Simulation summary

As measured, YH2 (Fm-3m) has a density of 4.41 g/cm³. r2SCAN+rVV10 predicts that delta-YH2 has a density of 4.32 g/cm³, an energy above competing phases of -26 meV/atom, a cohesive energy of 3.83 eV/atom and a states at Fermi level of 0.21 per eV per atom.
DFT (r2SCAN) gives BaPd2As2 (I4/mmm, no. 139) a density of 7.82 g/cm³, an energy above competing phases of -15 meV/atom, a cohesive energy of 4.05 eV/atom and a states at Fermi level of 0.39 per eV per atom.
Our DFT code (r2SCAN) gives Bi in Si(001) exposed to Cl at Δμ_Cl = −0.42 eV a surface energy of 0.829 J/m², a clearing potential of -0.998 eV, a mean surface stress of 0.336 N/m, a distance to a phase boundary of 0.58 eV and a segregation energy of -2.27 eV.
VASP (PBEsol with hybrid band edges) gives a solid solution of 10 mol% CdTe in ZnTe, P-doped at a level of 10^18.13 cm⁻³, grown under hydrogen (10^0 bar, 750 °C, anion share 0.6) and thermally annealed at 400 °C a log10 of the holes per cm³ of 17.99, an acceptor level of 0.0452 eV, a log10 of the compensating charge per cm³ of 14.4 and a supersaturation of -0.0833 eV.
In the lab, MgTa2O6 (P42/mnm) shows a volume of 11.38 Å³/atom (diffraction). DFT (r2SCAN) gives trirutile MgTa2O6 a volume of 11.4 Å³ per atom.
r2SCAN, with faces that a learned potential relaxed and DFT didn't gives Eu3O4Br (P4/mmm, no. 123) a formation energy of a 5 nm particle, from slabs that a learned potential relaxed and DFT didn't of -2.801 eV per atom.
r2SCAN hyperfine tensors in a cluster-correlation expansion predicts that NV⁻ in diamond at (−1.5, +1.5, 0)% strain, 0.685% ¹³C has a Ramsey time T2* of 2.30 µs and a Hahn-echo time T2 of 1.43 ms.
DFT (r2SCAN) predicts that CaBi2ZrO6 (P21/c, no. 14) has a formation energy of -2.40 eV per atom.
DFT-PBE predicts that Sc2Ni2In (P4/mbm, no. 127) has a formation energy of -0.53 eV per atom.
DFT-PBEsol gives PdInGa (F-43m, no. 216) a calculated band gap of 0.00 eV.
Our DFT code (r2SCAN) gives Si, doped with 10^19 cm⁻³ Ga, grown at 1000 °C a log10 of the holes per cm³ of 19.00, an acceptor level of 0.0398 eV, a log10 of the solubility per cm³ of 20.25 and a supersaturation of -0.479 eV.
r2SCAN+rVV10 gives Na2SnTeO6 (R3) a density of 5.04 g/cm³ and a cohesive energy of 4.27 eV/atom.
DFT (r2SCAN) gives LaRhSb (Pnma) a formation energy of -1.10 eV per atom.
hybrid DFT (HSE06) predicts that KPrO2 (R-3m, no. 166) (remark: 4f levels left out) has a calculated band gap of 5.08 eV.
DFT-PBEsol gives Mg2HfRh (P4/nmm) a formation energy of -0.40 eV per atom.
HSE06, with the vacuum from r2SCAN+rVV10 gives the (001) surface of AlOCl (Pmmn) an ionisation energy by HSE06 of 8.82 eV and an electron affinity by HSE06 at the most stable face of 1.23 eV.